With DFT-r2SCAN, we obtain for the (100) surface of Sr3Nb4O12 in Im-3 a surface energy of 1.14 J/m². Calculations on the lithium hafnium sulfide Li4HfS4 in I-42m, #121 with DFT-r2SCAN yield a volume of 21.9 Å³ per atom. With r2SCAN+rVV10, we obtain for the neutral sulfur vacancy (VS) in Rb2Ge2S5 in C2/c, #15 (μ_S at the S-rich limit) a defect formation energy of 1.17 eV. With DFT-r2SCAN, we obtain for Sc3Pt5 in Cmmm a density of 13.80 g/cm³, an energy above competing phases of 29 meV/atom, a cohesive energy of 6.26 eV/atom and a states at Fermi level of 0.45 per eV per atom. With DFT-r2SCAN, we obtain for a neutral Ga vacancy in GaAlSb2 in P-4m2 (Ga-rich) a defect formation energy of 2.82 eV. With r2SCANh, we obtain for the zinc aluminum sulfide Zn26AlS27 in F-43m, #216 a volume of 19.8 Å³ per atom. Calculations on vanadium(IV) sulfide in P63/mmc, #194 with r2SCAN+rVV10 (remark: the magnetic order is undecided) yield a largest atomic moment of 0.90 μB, a magnetisation of 0.21 T, a size of the spin polarisation at Fermi level of 29 % and a lead of parallel spins over the best other order of 0.0 meV per magnetic atom. When CBrF3 (P21/c) is measured, the volume is 17.63 Å³/atom (2 K, diffraction). Calculations on trifluorobromomethane in Cmc21, #36 with r2SCAN+rVV10 yield a volume of 16.8 Å³ per atom.